Calculated properties

## Ca4ZnBi (space group P4mm)
WC results
remark: doubtful
density of states within about 0.2 eV of the Fermi level: 0.550 states/eV per atom

## ordered Sc$_{0.5}$Al$_{0.5}$N (space group P3m1, No. 156)
PBE results
volume: 12.6 Å³/atom

## ZrSn$_{3}$S$_{8}$ (zirconium tin sulfide) (space group R-3m, No. 166)
PET-OMAD-S+D3(BJ) (machine-learned potential) results
formation energy: -0.81 eV/atom

## TiNbS4 (space group P-6m2)
GFN1-xTB (tight binding) results
density of states within about 0.2 eV of the Fermi level: 1.167 states/eV per atom

## ordered Cd$_{0.5}$Zn$_{0.5}$S (space group P-4m2, No. 115), ε_[110] = +2%, uniaxial
LDA results
static dielectric constant: 9.4

## intermetallic AgAl$_{3}$ (space group C2/m, No. 12), ε$_{biax}$ = +1.6% in the (001) plane
EAM (force field) results
volume: 16.9 Å³/atom

## TaNbCo6 (space group P4/mmm)
LDA results
lowest optical phonon at the zone centre (negative if imaginary): 139.8 cm⁻¹

## Ir$_{6}$GeAs (space group R-3m, No. 166)
PBEsol results
density: 18.31 g/cm³
mean distance to the nearest neighbour: 2.514 Å
lattice constant a: 4.321 Å
lattice constant c: 21.89 Å
mean distance from the Ir site to its first shell of neighbours: 2.788 Å

## LuRh$_{3}$C (lutetium rhodium carbide) (space group Pm-3m, No. 221)
PBEsol results
lowest optical phonon at the zone centre (negative if imaginary): 117.9 cm⁻¹

## Li$_{2}$ZrTeO$_{6}$ (space group R3, No. 146), ε$_{biax}$ = -1.6% in the (0001) plane
PBE results
strain normal to the (0001) plane: 1.156 %

## TmRe2Fe10 (space group Immm)
PBE results
volume: 13.0 Å³/atom

## ordered Mg$_{0.5}$Zn$_{0.5}$Se (space group P-4m2, No. 115)
HSE06@PBE results
theoretical band gap: 2.82 eV

## Al$_{2}$BiAs (aluminum bismuth arsenide) (space group P-4m2, No. 115), at the lattice parameters of Al$_{2}$SbAs
LDA results
theoretical band gap: 0.17 eV

## SnPt2Se6, sheet
PBEsol results
lattice constant a: 3.738 Å
lattice constant b: 19.31 Å
mean distance to the nearest neighbour: 2.519 Å
height between the outermost atoms: 3.014 Å
shortest distance from Se to its first shell of neighbours: 2.492 Å
longest distance from Se to its first shell of neighbours: 2.700 Å

## fcc Ru
LDA results
volume: 13.2 Å³/atom
experiment: Ru (P63/mmc): volume 13.57 Å³/atom (diffraction)

## Mg3ZnO4 (space group Pm-3m)
HSE06 results
theoretical band gap: 4.13 eV

## CdCl2-type MgCl$_{2}$
PBE+D3(BJ) results
remark: without LO-TO splitting
highest zone-center phonon frequency: 348 cm-1

## CaNi$_{2}$Ge$_{2}$ (calcium nickel germanide) (space group I4/mmm, No. 139)
r2SCAN results
volume: 16.4 Å³/atom

## ordered Sn$_{0.25}$Si$_{0.75}$O$_{2}$ (space group C2, No. 5)
r2SCAN+rVV10 results
remark: doubtful: it includes the strain energy of another functional's geometry
formation energy: -2.66 eV/atom

## Ti$_{5}$C$_{2}$N$_{3}$ (space group C2/m, No. 12), +1.5% (001) biaxial strain, out-of-plane dimension fixed
PET-OMat-S (machine-learned potential) results
energy relative to the unstrained cell: 8.201 meV/atom
mean in-plane stress, positive in tension: 8.658 GPa

## Sc2HfSiO7 (space group Cm)
PBE results
theoretical band gap: 4.44 eV

## Fe$_{2}$SbBr (space group R-3m, No. 166)
WC results
density of states within about 0.2 eV of the Fermi level: 1.307 states/eV per atom
mean Fermi velocity: 2.065 10⁵ m/s
spin polarisation near the Fermi level: -60.17 %
largest spin moment on one atom: 2.372 μB

## Sc$_{3}$GaAs$_{4}$ (scandium gallium arsenide) (space group P3m1, No. 156)
HSE06 results
remark: doubtful: the k-points may have missed a band edge, or a crossing of bands
theoretical band gap: 0.37 eV

## ordered Ge$_{0.5}$Sn$_{0.5}$S (space group P4mm, No. 99), under 4 GPa
rev-vdW-DF2 results
lattice constant a: 4.665 Å
lattice constant c: 3.824 Å
density: 5.097 g/cm³
mean distance to the nearest neighbour: 2.587 Å
shortest distance from S to its first shell of neighbours: 2.546 Å
longest distance from S to its first shell of neighbours: 2.709 Å

## intermetallic BaMn$_{2}$Bi$_{2}$ (space group I4/mmm, No. 139), +3.6% (100) biaxial strain, out-of-plane dimension fixed
r2SCAN results
largest spin moment on one atom: 4.198 μB
experiment: BaMn2Bi2 (I4/mmm): ordered moment 3.83 μB (for Mn, at 4 K, by neutron diffraction, on a single crystal)

## GeSi$_{2}$N$_{4}$ (space group Pm, No. 6)
PBEsol results
volume: 11.1 Å³/atom

## intermetallic TaW$_{6}$ (space group Fmmm, No. 69)
LDA results
density of states within about 0.2 eV of the Fermi level: 0.402 states/eV per atom

## Pb$_{2}$HfSnO$_{6}$ (lead hafnium tin oxide) (space group Fm-3m, No. 225)
PW91 results
theoretical band gap: 2.52 eV

## α-GeTe (space group R3m, No. 160)
rSCAN results
remark: without LO-TO splitting
highest zone-center phonon frequency: 161 cm-1
experiment: highest zone-centre phonon 122 cm⁻¹ (rhombohedral, A1 mode, Raman)

## Sr2TiIrS6 (space group I4/m)
MACE-MPA-0 (machine-learned potential) results
formation energy: -1.16 eV/atom

## Pb$_{2}$SnTiO$_{6}$ (lead tin titanium oxide) (space group P4/mmm, No. 123)
PBEsol results
formation energy: -1.90 eV/atom

## GaAlAsSb (space group Pmm2)
optB88-vdW results
remark: without LO-TO splitting
highest zone-center phonon frequency: 333 cm-1